Simulation summary

compound & space group & method & modulus of rigidity (G) [GPa] & Young's modulus E [GPa] & lab value \\
\hline
B2 CaHg & - & r2SCAN & 23 & 58 & - \\
BiTi$_{2}$ & I4/mmm, no. 139 & r2SCAN & 34 & 89 & - \\
Y$_{2}$Zn$_{17}$ & R$\bar{3}$m, no. 166 & PBEsol & 62 & 154 & - \\
Ba$_{2}$NaO & Cmme, no. 67 & PBEsol & 6 & 14 & - \\
As$_{2}$CaMn$_{2}$ & P$\bar{3}$m1, no. 164 & r2SCAN & 40 & 97 & - \\
Th6Mn23-type Fe$_{23}$Lu$_{6}$ & - & r2SCAN & 75 & 189 & - \\
In$_{2}$O$_{7}$Ti$_{2}$ & C2/m, no. 12 & r2SCAN & 46 & 124 & - \\
Hf$_{2}$N$_{4}$Zr & Pnma, no. 62 & r2SCAN & 121 & 302 & - \\
ITeV & I$\bar{4}$m2, no. 119 & r2SCAN & 17 & 43 & - \\
Ca$_{2}$Ge$_{3}$Pd & P6/mmm, no. 191 & r2SCAN & 42 & 105 & - \\
hexagonal dysprosia & - & r2SCAN+rVV10 & 59 & 157 & Dy2O3 (Ia-3): shear modulus = 65 GPa (ceramic, 298 K, extrapolated to zero porosity), Young's modulus = 169.1 GPa (polycrystal, sonic resonance) \\
ZnMnCr4S8 & F-43m & r2SCAN & 42 & 109 & - \\